| Compound | Symmetry | Case | Theory | Remark | Result | measured |
|---|---|---|---|---|---|---|
| Ba$_4$ZrSnO$_8$ | Cmmm | - | PET-OMat-S (machine-learned potential) | - | mean lattice thermal conductivity at 300 K 3.297 W/(m K); mean lattice thermal conductivity at 300 K with a single isotope of each element 3.307 W/(m K) | - |
| Sc$_2$InYN$_4$ | Cmmm | - | DFT (r2SCAN) | doubtful | mean lattice thermal conductivity at 300 K 8.012 W/(m K); mean lattice thermal conductivity at 300 K with a single isotope of each element 8.015 W/(m K) | - |
| GaAl$_3$N$_4$ | R-3m | +1.5% strain applied along the [1-100] axis | PET-OMat-S (machine-learned potential) | - | mean lattice thermal conductivity at 300 K 13.37 W/(m K); lattice thermal conductivity across the c axis at 300 K 15.97 W/(m K); lattice thermal conductivity along the c axis at 300 K 8.171 W/(m K); mean lattice thermal conductivity at 300 K with a single isotope of each element 13.42 W/(m K) | - |
| chalcopyrite CuInS2 | I-42d | - | DFT (r2SCAN) | doubtful: differences from other cells or methods may come from unequal k-meshes, smearings or other settings | mean lattice thermal conductivity at 300 K 8.984 W/(m K); lattice thermal conductivity across the c axis at 300 K 8.679 W/(m K); lattice thermal conductivity along the c axis at 300 K 9.592 W/(m K); mean lattice thermal conductivity at 300 K with a single isotope of each element 9.018 W/(m K) | thermal conductivity = 0.037 W/(cm K) (chalcopyrite) |
| Mg$_3$ZnO$_4$ | C2/m | - | PET-OMAD-S (machine-learned potential) | - | mean lattice thermal conductivity at 300 K 11.93 W/(m K); mean lattice thermal conductivity at 300 K with a single isotope of each element 12.36 W/(m K) | - |
| LiYPdGe | F-43m | - | DFT (r2SCAN) | - | mean lattice thermal conductivity at 300 K 2.201 W/(m K); mean lattice thermal conductivity at 300 K with a single isotope of each element 2.240 W/(m K) | - |
| La2O2Te | I4/mmm | - | DFT (PBEsol) | - | mean lattice thermal conductivity at 300 K 8.496 W/(m K); lattice thermal conductivity across the c axis at 300 K 10.48 W/(m K); lattice thermal conductivity along the c axis at 300 K 4.529 W/(m K); mean lattice thermal conductivity at 300 K with a single isotope of each element 8.752 W/(m K) | - |
| AlB$_2$N$_3$ | I-4m2 | - | PET-OMat-S (machine-learned potential) | - | mean lattice thermal conductivity at 300 K 161.1 W/(m K); lattice thermal conductivity across the c axis at 300 K 187.6 W/(m K); mean lattice thermal conductivity at 300 K with a single isotope of each element 172.1 W/(m K) | - |
| MgZnSe2 | P-4m2 | 2 + 2 superlattice | DFT (PBEsol) | - | mean lattice thermal conductivity at 300 K 10.69 W/(m K); lattice thermal conductivity across the c axis at 300 K 11.66 W/(m K); lattice thermal conductivity along the c axis at 300 K 8.737 W/(m K); mean lattice thermal conductivity at 300 K with a single isotope of each element 11.14 W/(m K) | - |
| In$_4$BiSb$_3$ | P-43m | - | DFT (r2SCAN) | - | mean lattice thermal conductivity at 300 K 7.344 W/(m K); mean lattice thermal conductivity at 300 K with a single isotope of each element 7.357 W/(m K) | - |
| GaAlN$_2$ | R-3m | at 6 GPa | PET-OMAD-S (machine-learned potential) | - | mean lattice thermal conductivity at 300 K 21.41 W/(m K); lattice thermal conductivity across the c axis at 300 K 22.22 W/(m K); lattice thermal conductivity along the c axis at 300 K 19.78 W/(m K); mean lattice thermal conductivity at 300 K with a single isotope of each element 21.57 W/(m K) | - |
| LiO | P-6m2 | at 12 GPa | DFT (PBEsol) | doubtful | mean lattice thermal conductivity at 300 K 14.76 W/(m K); lattice thermal conductivity along the c axis at 300 K 15.74 W/(m K); mean lattice thermal conductivity at 300 K with a single isotope of each element 14.90 W/(m K) | - |
| SrMg$_2$N$_2$ | P-3m1 | - | DFT (PBEsol) | - | mean lattice thermal conductivity at 300 K 10.30 W/(m K); lattice thermal conductivity across the c axis at 300 K 11.64 W/(m K); lattice thermal conductivity along the c axis at 300 K 7.634 W/(m K); mean lattice thermal conductivity at 300 K with a single isotope of each element 10.46 W/(m K) | - |
| CuPt-ordered GaAlAs$_2$ | R3m | at 1.5 GPa | PET-OMAD-S (machine-learned potential) | - | mean lattice thermal conductivity at 300 K 32.21 W/(m K); lattice thermal conductivity across the c axis at 300 K 33.06 W/(m K); lattice thermal conductivity along the c axis at 300 K 30.52 W/(m K); mean lattice thermal conductivity at 300 K with a single isotope of each element 32.58 W/(m K) | Al0.5Ga0.5As (alloy, F-43m) at ambient pressure: thermal conductivity = 11 W/(m K) (alloy) |
| NaCuS | P-6m2 | - | DFT (r2SCAN) | doubtful: two programs disagree under PBEsol | mean lattice thermal conductivity at 300 K 2.886 W/(m K); lattice thermal conductivity across the c axis at 300 K 3.469 W/(m K) | - |
| LiPbSb | P4/nmm | - | DFT (r2SCAN) | - | mean lattice thermal conductivity at 300 K 0.698 W/(m K); lattice thermal conductivity across the c axis at 300 K 0.720 W/(m K); lattice thermal conductivity along the c axis at 300 K 0.655 W/(m K); mean lattice thermal conductivity at 300 K with a single isotope of each element 0.705 W/(m K) | - |
| Mg$_3$Zn$_2$O$_5$ | I4/mmm | at 3 GPa | PET-OMat-S (machine-learned potential) | - | mean lattice thermal conductivity at 300 K 11.32 W/(m K); lattice thermal conductivity across the c axis at 300 K 12.56 W/(m K); mean lattice thermal conductivity at 300 K with a single isotope of each element 11.55 W/(m K) | - |
| Mg$_3$CaO$_4$ | Cmmm | - | DFT (r2SCAN) | doubtful | mean lattice thermal conductivity at 300 K 15.27 W/(m K); mean lattice thermal conductivity at 300 K with a single isotope of each element 15.66 W/(m K) | - |
| NbVFe$_2$Sb$_2$ | P-4m2 | - | DFT (r2SCAN) | - | mean lattice thermal conductivity at 300 K 19.28 W/(m K); lattice thermal conductivity across the c axis at 300 K 20.31 W/(m K); lattice thermal conductivity along the c axis at 300 K 17.23 W/(m K); mean lattice thermal conductivity at 300 K with a single isotope of each element 19.42 W/(m K) | - |
| ScGaAl$_2$N$_4$ | Cmmm | at 8 GPa | DFT (r2SCAN) | - | mean lattice thermal conductivity at 300 K 20.03 W/(m K); mean lattice thermal conductivity at 300 K with a single isotope of each element 20.17 W/(m K) | - |
| half-Heusler TiCoSb | - | - | PET-OMAD-S (machine-learned potential) | - | mean lattice thermal conductivity at 300 K 18.56 W/(m K); mean lattice thermal conductivity at 300 K with a single isotope of each element 18.91 W/(m K) | thermal conductivity = 12 W/(m K) (300 K) |
| Al$_5$P$_4$Sb | I-4 | (001) in-plane biaxial strain of -4.5% | PET-OMAD-S (machine-learned potential) | - | mean lattice thermal conductivity at 300 K 21.13 W/(m K); lattice thermal conductivity across the c axis at 300 K 21.06 W/(m K); lattice thermal conductivity along the c axis at 300 K 21.28 W/(m K); mean lattice thermal conductivity at 300 K with a single isotope of each element 21.35 W/(m K) | - |
| zinc-blende CdSe | - | (110) in-plane biaxial strain of +1% | PET-MAD-S 1.6 (machine-learned potential) | - | mean lattice thermal conductivity at 300 K 9.893 W/(m K); mean lattice thermal conductivity at 300 K with a single isotope of each element 10.20 W/(m K) | unstrained CdSe (P63mc): thermal conductivity = 9 W/(m K) (295 K) |
| InAl$_4$N$_5$ | R-3m | at 4 GPa | PET-MAD-S 1.6+D3(BJ) (machine-learned potential) | - | mean lattice thermal conductivity at 300 K 17.56 W/(m K); lattice thermal conductivity across the c axis at 300 K 19.79 W/(m K); lattice thermal conductivity along the c axis at 300 K 13.09 W/(m K); mean lattice thermal conductivity at 300 K with a single isotope of each element 17.57 W/(m K) | - |
| InAlP$_2$ | P-4m2 | (001) in-plane biaxial strain of +2% | PET-OMat-S+D3(BJ) (machine-learned potential) | - | mean lattice thermal conductivity at 300 K 34.63 W/(m K); lattice thermal conductivity across the c axis at 300 K 39.91 W/(m K); lattice thermal conductivity along the c axis at 300 K 24.08 W/(m K); mean lattice thermal conductivity at 300 K with a single isotope of each element 34.72 W/(m K) | - |
| w-BN | P63mc | - | DFT (r2SCAN) | - | mean lattice thermal conductivity at 300 K 651.8 W/(m K); lattice thermal conductivity across the c axis at 300 K 665.5 W/(m K); lattice thermal conductivity along the c axis at 300 K 624.4 W/(m K); mean lattice thermal conductivity at 300 K with a single isotope of each element 1281 W/(m K) | BN (hexagonal (α-BN), P63/mmc): thermal conductivity = 2.9 W/(m K) (along c); BN (hexagonal, P63/mmc): thermal conductivity = 390 W/(m K) (in the basal plane, 298 K, bulk); BN (phase not stated): thermal conductivity = 60 W/(m K) (ceramic, 298 to 373 K) |
| SrCaO$_2$ | P4/nmm | (4+4) SL | DFT (PBEsol) | - | mean lattice thermal conductivity at 300 K 6.049 W/(m K); lattice thermal conductivity across the c axis at 300 K 6.406 W/(m K); lattice thermal conductivity along the c axis at 300 K 5.335 W/(m K); mean lattice thermal conductivity at 300 K with a single isotope of each element 6.069 W/(m K) | - |
| AlBNP | Pmc2$_1$ | (100) in-plane biaxial strain of -1.5% | PET-OMat-S+D3(BJ) (machine-learned potential) | - | mean lattice thermal conductivity at 300 K 70.74 W/(m K); mean lattice thermal conductivity at 300 K with a single isotope of each element 71.53 W/(m K) | - |
| TeO3 | R-3c | -1% biaxial strain in the (0001) plane | PET-MAD-S 1.6+D3(BJ) (machine-learned potential) | - | mean lattice thermal conductivity at 300 K 66.42 W/(m K); lattice thermal conductivity across the c axis at 300 K 57.29 W/(m K); lattice thermal conductivity along the c axis at 300 K 84.67 W/(m K); mean lattice thermal conductivity at 300 K with a single isotope of each element 69.47 W/(m K) | - |
| LuNbO$_4$ | C2/m | - | DFT (r2SCAN) | doubtful | mean lattice thermal conductivity at 300 K 6.221 W/(m K); mean lattice thermal conductivity at 300 K with a single isotope of each element 6.224 W/(m K) | - |
| Al2S3 | R-3 | - | DFT (PBEsol) | doubtful: two programs disagree under PBEsol | mean lattice thermal conductivity at 300 K 7.076 W/(m K); lattice thermal conductivity across the c axis at 300 K 7.779 W/(m K); mean lattice thermal conductivity at 300 K with a single isotope of each element 7.095 W/(m K) | - |
| Al$_3$AsSb$_2$ | Imm2 | at 4.5 GPa | PET-OMat-S (machine-learned potential) | - | mean lattice thermal conductivity at 300 K 30.38 W/(m K); mean lattice thermal conductivity at 300 K with a single isotope of each element 30.87 W/(m K) | - |